According to DFT-PBE, Cr substituting for Ti in cubic SrTiO3 in Pm-3m (1 in 8) (remark: doubtful) has a substitution energy E$_{sub}$ of 4.0 eV.
At the MACE-MPA-0 (machine-learned potential) level, Ga$_5$P$_4$As in R3m, no. 160 shows an elastic stiffness constant C$_{44}$ of 37.39 GPa.
According to DFT-PBE, the (111) surface of ceria (CeO2) in Fm-3m (6.3 Å film) has an ionisation energy of 6.2 eV. In experiments on CeO2 (Fm-3m), the ionisation energy is 7.7 eV (film, (111) face, photoelectron spectroscopy).
According to DFT (LDA), the (11$\bar{2}$0) face of BeGeAs$_2$ in R3m, no. 160 (slab thickness = 7.6 Å) has an electron affinity (EA) of 5.0 eV.
According to DFT-PBEsol, $\mathrm{N_{i}}^{×}$ in fcc Ni (periodic cell with 27 atoms) has an average DOS within approximately ±0.4 eV of the Fermi level of 1.462 states/eV per atom, a spin polarization around the Fermi energy of -58.40 %, a net spin magnetic moment per cell of 13.56 μB and a maximum atom-resolved spin moment of 0.652 μB.
According to DFT-PBE, the (111) face of L12 AlCu$_3$ (slab thickness = 8.5 Å) has an electron work function of 4.7 eV.
At the DFT-PBEsol level, CuCr$_2$S$_4$ in I4$_1$/amd, no. 141 shows an average DOS within approximately ±0.4 eV of the Fermi level of 0.404 states/eV per atom, a spin polarization around the Fermi energy of 79.40 % and a maximum atom-resolved spin moment of 2.411 μB.
According to PBE0@PBE, $\mathrm{V_{O}}^{×}$ (site 4 of 6) in Hf$_2$ZrMoO$_8$ in Amm2, no. 38 (periodic cell with 24 atoms) (remark: doubtful) has a net spin magnetic moment per cell of 1.997 μB and a maximum atom-resolved spin moment of 2.203 μB.
At the DFT-PBE level, the (001) surface of Ni3Sn2Sb2 in C2/m (15.1 Å film) shows an electron work function of 4.1 eV.
At the DFT (LDA) level, a neutral Cd vacancy in PbCdSe2 in R-3m (28-atom cell, from the pure elements) (remark: doubtful: it includes the strain energy of another functional's geometry) shows a defect formation energy of 2.0 eV.
At the DFT-PBE level, the (11$\bar{2}$0) face of MnZn$_4$Se$_5$ in R3m, no. 160 (slab thickness = 8.2 Å) shows a maximum atom-resolved spin moment of 4.186 μB.
According to DFT-HSE06, the (11$\bar{2}$0) face of In$_2$GaP$_2$Sb in P3m1, no. 156 (slab thickness = 6.4 Å) has an ionisation energy of 5.4 eV.
At the DFT-PBE level, a sheet of Pt2S2SeTe in P3m1 (1 layer) (remark: doubtful) shows an electron affinity (EA) of 5.5 eV.
At the PBE+D4 level, a sheet of In3Se2S in Cm (1 layer) shows an electron affinity (EA) of 4.4 eV.
At the DFT-PBE level, Ga substituting for Si (site 2 of 5) in Si5C4Ge in Cm (1 in 15) shows a unit-cell parameter a of 10.88 Å, a b-axis length of 3.164 Å, a unit-cell parameter c of 8.087 Å, a ⟨d⟩ from the doped site to its 3 NNs of 2.030 Å and a volume change per atom of 0.833 %.
At the revPBE level, Au$_3$Cu in Pm$\bar{3}$m, no. 221 shows an average DOS within approximately ±0.4 eV of the Fermi level of 0.287 states/eV per atom.
At the DFT-r2SCAN level, Al$_4$P$_3$As in R3m, no. 160 shows a mean atomic volume of 21 Å^3/atom.
At the PBEsol+D3(BJ) level, the (11$\bar{2}$0) face of GaAlInP$_3$ in P3m1, no. 156 (slab thickness = 9.9 Å) shows an ionisation energy of 5.4 eV.
According to vdW-DF-C09, the (010) face of PtPd$_2$Hg in C2/m, no. 12 (slab thickness = 7.3 Å) has an average DOS within approximately ±0.2 eV of the Fermi level of 1.083 states/eV per atom.
At the DFT-PBE level, the (001) face of TiGeSi in C2/c, no. 15 (slab thickness = 8.7 Å) shows an electron work function of 3.8 eV.
At the DFT-PBE level, Na$_2$ZrMoO$_6$ in R3, no. 146 shows a calculated E$_g$ of 2.1 eV.
According to rev-vdW-DF2, $\mathrm{Sn_{Se}}^{×}$ in Sn$_2$GeSe$_6$ in P$\bar{3}$1m, no. 162 (pure-element reservoirs, 27-atom supercell) (remark: doubtful) has a defect formation energy of -0.1 eV.
At the DFT-PBE level, the (111) face of CoCu$_2$ in Fm$\bar{3}$m, no. 225 (slab thickness = 6.4 Å) (remark: doubtful: the cells may differ in a second way, such as a distortion that only some of them made, so their differences needn't come from the stated change) shows a surface energy of 0.8 J/m^2.
At the DFT-PBE level, $\mathrm{Sb_{Ge}}$ (site 1 of 3) in Ge$_3$Si$_7$ in Cm, no. 8 (1 of 9 replaced) (remark: doubtful: it includes the strain energy of another functional's geometry) shows a substitution energy E$_{sub}$ of 1.1 eV.
According to PBE+D3(BJ), the (11$\bar{2}$0) face of In$_3$Ga$_2$P$_3$As$_2$ in R3m, no. 160 (slab thickness = 8.2 Å) has an electron affinity (EA) of 3.9 eV.
According to DFT-PBE, the (001) face of Sc$_2$AlN$_3$ in Immm, no. 71 (slab thickness = 9.2 Å) has an ionisation energy of 3.3 eV.
According to PET-OMat-S (machine-learned potential), $\mathrm{V_{W}}^{×}$ (site 3 of 3) in W$_3$MoSe$_8$ in Pmm2, no. 25 (pure-element reservoirs, 24-atom supercell) (remark: doubtful: it includes the strain energy of another functional's geometry) has a defect formation energy of 4.1 eV.
At the DFT-PBEsol level, $\mathrm{Sn_{Cd}}$ (site 2 of 2) in CdZnO$_2$ in P3m1, no. 156 (1 of 8 replaced) shows a calculated gap between the highest occupied and lowest unoccupied levels of 0.000 eV.
At the DFT-PBE level, the (101) face of SrRh$_2$Ge$_2$ in I4/mmm, no. 139 (slab thickness = 11.8 Å) shows an average nearest-neighbor distance of 2.586 Å, a z$_{max}$ − z$_{min}$ of the slab's atomic positions of 10.94 Å and a minimum nearest-neighbour distance of 2.352 Å.
According to PET-OMAD-S (machine-learned potential), HfNbN$_2$ in P$\bar{6}$m2, no. 187 has a lowest optical-branch frequency at the BZ center (negative for an imaginary mode) of 136.6 1/cm.
At the PBE0@PBE level, the (10$\bar{1}$0) face of KMgSb in P6$_3$mc, no. 186 (slab thickness = 4.2 Å) shows an electron affinity (EA) of 2.1 eV.
At the PBE0@PBE level, the (110) face of Pb$_6$S$_3$SeTe$_2$ in P2/m, no. 10 (slab thickness = 11.5 Å) shows a calculated E$_g$ of 1.7 eV.